Simulation summary

We ran MACE-MPA-0 (machine-learned potential) on WMoGeSi3 [P4mm] and found that its cell volume per atom is 14.0 A^3/atom.
We ran r2SCAN meta-GGA on a (11-20)-oriented surface of ordered Sn0.25Si0.25Ge0.5 [P3m1] (H-terminated 8.2 Å slab) and found that its E_vac − E_CBM is 3.36 eV.
When C substituting for N (next to 4 Nb and 2 Ta) in TaNbN2 [Pmm2] (12.5% C) is calculated with DFT (PBEsol), the cell length a is 2.858 Å, the b is 2.942 Å, the length of lattice vector c is 5.096 Å, the doped-site bond distance d_avg, averaged over the 6 nearest neighbours is 2.214 Å and the atomic volume change ΔΩ/Ω_0 is 0.548 %.
We ran MS2 on potassium tellurite (K2TeO3) [P-3] and found that its calculated band gap is 3.75 eV.
We ran r2SCAN meta-GGA on a Si substitutional on B (next to 2 P and 2 Sb) in AlB3P2Sb2 [Cmm2] (1/12 substitution) and found that its cell length a is 7.368 Å, its b is 7.351 Å, its length of lattice vector c is 5.170 Å, its doped-site bond distance d_avg, averaged over the 4 nearest neighbours is 2.468 Å and its atomic volume change ΔΩ/Ω_0 is 2.647 %.
We ran HSE03 on Al3B5N8 [Cm] and found that its calculated width of the largest electronic gap close to E_F is 4.169 eV and its calculated energy gap between occupied and unoccupied states is 4.169 eV.
When 1T-platinum ditelluride is calculated with DFT (PBE), the electronic DOS in a window of about ±0.2 eV centered on the Fermi energy is 0.419 states/eV per atom.
We ran r2SCAN meta-GGA on ordered NiGe0.5Si0.5 [Pmm2] and found that its cell volume per atom is 12.2 A^3/atom.
When a Hf substitutional on Ta (site 1 of 2) in TaNbC [P2/m] (1/8 substitution) is calculated with WC, the electronic DOS in a window of about ±0.4 eV centered on the Fermi energy is 0.422 states/eV per atom.
We ran MS2 on ordered Cs0.5Rb0.5 [Pm-3m] and found that its calculated band gap is 0.00 eV.
We ran DFT (PBE) on a Si substitutional on In (site 1 of 2) in In2GaAs3 [P3m1] (1/8 substitution) and found that its cell length a is 4.261 Å, its length of lattice vector c is 10.38 Å, its doped-site bond distance d_avg, averaged over the 4 nearest neighbours is 2.447 Å and its atomic volume change ΔΩ/Ω_0 is -1.545 %.
We ran MACE-MPA-0 (machine-learned potential) on Cd4S3Se [Amm2] and found that its cell volume per atom is 27.2 A^3/atom.
We ran SCAN on a (110)-oriented surface of Sc2GaAlN4 [P4/mmm] (4.3 Å thick film) (remark: doubtful: it includes the strain energy of another functional's geometry) and found that its surface energy γ is 1.12 J m-2.
When a free-standing 2D crystal of chromium(II) bromide (CrBr2) [C2/m] (thickness of 2 layers) is calculated with DFT-LDA (remark: not the ground state), the magnetic moment per atom is 1.33 μB/atom.
We ran HSE06@PBE on K3AuO [Pm-3m] and found that its calculated band gap is 1.83 eV.
When a (10-10)-oriented surface of 2H-silicon carbide [P63mc] (H-terminated 8.0 Å slab) is calculated with rSCAN, the ionization energy is 5.21 eV.
We ran DFT-LDA on a Fe substitutional on Pb in PbCdTe2 [R-3m] (1/7 substitution) and found that its electronic DOS in a window of about ±0.4 eV centered on the Fermi energy is 0.319 states/eV per atom, its degree of spin polarisation around E_F is -29.38 %, its total spin moment m_s of the cell is 3.987 Bohr magnetons and its highest spin moment of any atom is 3.046 Bohr magnetons.
We ran r2SCAN meta-GGA on a (110)-oriented surface of La2Co3 [Cmce] (4.3 Å thick film) (remark: doubtful: it includes the strain energy of another functional's geometry) and found that its surface energy γ is 0.61 J m-2.
We ran r2SCAN meta-GGA on a Cl substitutional on N (next to 1 Ti and 5 Zr) in ordered Zr0.75Ti0.25N [P4/mmm] (1/16 substitution) and found that its substitution energy E_sub is 4.54 eV.
When the (11-20) surface of LiIr [P-6m2] (4.0 Å film) is calculated with SevenNet-l3i5 (machine-learned potential), the surface energy γ is 2.18 J m-2.
We ran SevenNet-l3i5 (machine-learned potential) on In8AsPSb6 [Imm2] and found that its compression modulus is 41 GPa.
When aluminum sulfide (Al2S3) [R-3c] is calculated with revPBE (remark: doubtful: it includes the strain energy of another functional's geometry), the formation energy per atom is -0.94 eV/atom. Experiment gives Al2S3 (P61) a formation enthalpy of -724 kJ/mol (single crystal, 298 K).
We ran DFT (PBEsol) on a Sb substitutional on Si in silica (SiO2) [Pna21] (Sb doping level: 12.5%) and found that its total spin moment m_s of the cell is 1 Bohr magnetons and its highest spin moment of any atom is 0.217 Bohr magnetons.
We ran PET-OMat-S (machine-learned potential) on cubic rubidium sulfide and found that its cell volume per atom is 40.1 A^3/atom. Experiment gives it a volume of 37.31 Å³/atom (diffraction).